DFT results

crystal & symmetry & case & theory & lattice constant c [Å] & density [g/cm³] & mean distance to the nearest neighbour [Å] & shortest distance from Sc to its first shell of neighbours [Å] & longest distance from Sc to its first shell of neighbours [Å] & mean transverse strain [%] & experimental value \\
\hline
hexagonal ScTe (scandium telluride) & P6$_3$/mmc & under uniaxial strain of -1.5% in the [11-20] direction & r2SCAN & 13.85 & 5.649 & 2.916 & 2.896 & 2.990 & 0.496 & unstrained ScTe (P63/mmc): a = 4.097, c = 13.602 Å (293 K, diffraction); unstrained ScTe (hexagonal, P63/mmc): density 5.65 g/cm³ (298 K) \\